First-principles data

Task: estimate the WC result for the (010) surface of TiSi [Cmmm] (10.5 Å film) (remark: doubtful: it includes the strain energy of another functional's geometry).
Answer: surface energy per unit area 1.36 J/m2

Q: What does DFT-PBEsol give for ordered In0.625Al0.375As0.25Sb0.75 [Pm]?
A: The unit cell dimension a is 8.886 Å, the unit cell dimension b is 4.431 Å, the c is 12.49 Å, the calculated density is 5.184 g/cm^3, the mean nearest-neighbor separation is 2.642 Å and the interaxial angle β in the conventional cell is 90.00 °.

Q: What does PBE+D3 give for the ordered Mg0.8Cd0.2O(010) surface [Immm] (t_film = 4.4 Å)?
A: The theoretical direct gap E_g,dir is 2.319 eV.

Q: What does DFT-PBEsol give for Hf2Mo2CN [Cmmm]?
A: The DOS within ~0.4 eV of E_F is 0.599 states/eV per atom.

Q: What does PW91 give for CoAuCuIn [F-43m] (remark: doubtful)?
A: The spin polarization ratio near the Fermi energy is -28.51 % and the max. atomic spin moment m_s is 0.581 μB.

Task: estimate the DFT-PBE result for Y3GaAlN5 [Cm] (remark: doubtful: it includes the strain energy of another functional's geometry).
Answer: formation enthalpy -1.12 eV atom⁻¹

Q: What does optB88-vdW give for Ti4Ge2Ni3Si3 [C2] (remark: doubtful: it includes the strain energy of another functional's geometry)?
A: The alloy formation enthalpy from the C2 parent compounds Ti2GeSi3 and Ti2GeNi3 is 87.30 meV per atom.

Task: estimate the PET-MAD-S 1.6 (machine-learned potential) result for epsilon-Ag3Sn [Pmmn].
Answer: average volume per atom 18.9 Å^3/atom
When Ag3Sn (Pmmn) is measured, the volume is 18.49 Å³/atom (diffraction).